DFT results

crystal; symmetry; case; functional; remark; result; lab value
trigonal Sn2Sb2Te5; P-3m1, trigonal; -; rVV10; -; "elastic tensor component C33 49.18 GPa; elastic tensor component C44 32.25 GPa; Poisson's ratio (Voigt–Reuss–Hill average) 0.243"; -
hexagonal MgAlB4; P6/mmm, hexagonal; 1/1 superlattice; DFT-r2SCAN; -; ρ_0λ along c 18.45 10⁻¹⁶ Ω m²; -
SbGaO3; Pcca; -; DFT-PBEsol; without LO-TO splitting; top zone-centre optical mode 757 1/cm; -
orthorhombic Pb4GeSn3; Amm2, orthorhombic; -; MACE-MPA-0 (machine-learned potential); -; lowest Γ-point phonon frequency excluding acoustic modes (imaginary reported as negative) 14.23 1/cm; -
tetragonal PdAuAgGa; I-4m2, tetragonal; -; DFT-HSE06; -; calculated energy gap 0.00 eV; -
hexagonal Mn3Ge; P6_3/mmc, hexagonal; -; DFT-r2SCAN; -; "DOS within ~0.2 eV of E_F 0.725 states/eV per atom; spin polarization ratio near the Fermi energy -26.14 %; max. atomic spin moment m_s 3.565 μ_B"; ordered moment 2.2 μB (hexagonal, breathing kagome, for Mn, 10 K, polarized neutron diffraction)
Zr4PdPtSi4; C2/m; -; BEEF-vdW; -; mean atomic volume 17.1 Å³ per atom; -
rhombohedral Au2SnSb; R-3m, rhombohedral; ε_biax = +1.5% in the (11-20) plane; PET-OMat-S (machine-learned potential); -; "E_strain 1.837 meV atom⁻¹; avg. in-plane stress (+ = tension) 0.778 GPa"; -
rhombohedral Eu3Sn2Se2Te3; R3m, rhombohedral; -; DFT-PBEsol; without LO-TO splitting; top zone-centre optical mode 146 1/cm; -
cubic Zr6AgIn; Pm-3, cubic; -; PET-MAD-S 1.6 (machine-learned potential); -; "arithmetic mean of the Voigt and Reuss shear moduli 40.76 GPa; VRH Young's modulus 107.2 GPa; elastic tensor component C11 168.2 GPa; elastic tensor component C12 60.52 GPa; elastic tensor component C44 33.78 GPa; Poisson's ratio (Voigt–Reuss–Hill average) 0.315"; -
trigonal In2Au2Pd; P-3m1, trigonal; -; DFT-r2SCAN; -; ρ_0λ along c 10.09 10⁻¹⁶ Ω m²; -
orthorhombic TiMo2; Cmme, orthorhombic; -; OFR2; -; calculated energy gap 0.00 eV; -
orthorhombic In2SnO5; Cmcm, orthorhombic; -; DD-RSH-CAM+SOC; -; calculated energy gap 4.26 eV; -
orthorhombic In2Ga3P3S3; Pmm2, orthorhombic; -; SCAN+rVV10; doubtful: it includes the strain energy of another functional's geometry; E_f -0.57 eV/atom; -
rhombohedral CdMg2S2Se; R3m, rhombohedral; external pressure of 8 GPa; evGW0@r2SCAN; -; calculated minimum direct band gap 3.414 eV; -
monoclinic Ca3Hf2ZrBi6; C2/m, monoclinic; -; DFT-r2SCAN; -; E_f -0.66 eV/atom; -